orthorhombic HfMoSi (space group Pnma), under biaxial strain of +4.5% in the (001) plane, other dimensions fixed | GGA-PBEsol | calculated E_g: 0.00 eV
hexagonal Li₂AuP (space group P6₃/mmc) | GGA-PBE | calculated E_g: 0.00 eV
NbP (space group P63/mmc), started as NiAs type | revPBE | calculated E_g: 0.00 eV [experimental value: NbP (I41md): band gap 0 eV (a metal, no gap)]
tetragonal Al₃PAs₂ (space group I4̄m2) | HSE06@PBE | calculated E_g: 2.11 eV
ScBN2 (space group P3m1) | PBE0 | calculated E_g: 3.89 eV
Ti8Si5Ge3 (space group Pm) | LAK | calculated E_g: 0.00 eV
SrGeMoO6 (space group P312), -0.75% biaxial strain in the (11-20) plane | optB86b-vdW | calculated E_g: 1.88 eV
trigonal Au₃AgIn (space group P3m1), +2% equibiaxial strain in (0001) | LAK | calculated E_g: 0.00 eV
monoclinic TiSiO₄ (space group C2), +3% uniaxial deformation along [001] | GGA-PBEsol | calculated E_g: 3.45 eV
trigonal ordered Ge₀.₂Si₀.₈C (space group P3m1) | GFN1-xTB (tight binding) | calculated E_g: 2.24 eV
CdCrSe2 (space group R3m), -2% uniaxial strain along [11-20] | GGA-PBE | calculated E_g: 0.00 eV
monoclinic ordered Mo₀.₄W₀.₆ (space group C2/m), using the Nb₂W₃ cell parameters | r²SCAN | calculated E_g: 0.00 eV